Calculations on epsilon-iron with PBE yield an average volume per atom of 10.2 Å3/atom. As measured, Fe (Im-3m) has a volume of 11.76 Å³/atom (298 K, diffraction).

With PBEsol, we obtain for orthorhombic Mn2CoNi (Pmmm) a lattice parameter a of 2.453 Å, a b-axis length of 3.511 Å, a c of 4.909 Å, a density ρ of 8.934 g/cc, a mean distance to the closest neighbouring atom of 2.434 Å and a shortest Ni–neighbor distance in the first coordination shell of 2.453 Å.

With LDA, we obtain for Fe3Pt2 (P4/mmm) (spins ferromagnetic) a net magnetic moment μ of 1.80 μB/atom.

With GFN1-xTB (tight binding), we obtain for hexagonal WMo3S8 (P-6m2) (remark: doubtful: it relaxed to a cell whose proportions differ from the given one's by over 8%) an elastic stiffness coefficient c13 of 12.26 GPa, an elastic stiffness coefficient c33 of 82.50 GPa, an elastic stiffness coefficient c44 of 7.84 GPa and a Poisson's ratio (Voigt–Reuss–Hill average) of 0.291.

Calculations on orthorhombic CuTa (Cmcm) with r²SCAN (remark: doubtful: it includes the strain energy of another functional's geometry) yield a formation enthalpy of 0.13 eV atom⁻¹.

Calculations on SrLa2TiO6 (R32) with PBEsol yield a density ρ of 4.994 g/cc, a mean distance to the closest neighbouring atom of 2.087 Å, a lattice parameter a of 6.086 Å, a c of 15.84 Å and a mean distance between the lanthanum site and the 6 closest atoms of 2.417 Å.

With LDA, we obtain for cubic Pd2AuAg (Fm-3m) (remark: doubtful) a D(E) averaged from about 0.2 eV below to about 0.2 eV above EF of 0.555 states/eV per atom and an average band velocity magnitude at EF of 3.670 10⁵ m/s.

With PBE0@PBE, we obtain for tetragonal Li2BaTa2O7 (I4/mmm) (-1.5% [110] uniaxial strain) a theoretical bandgap energy of 4.68 eV.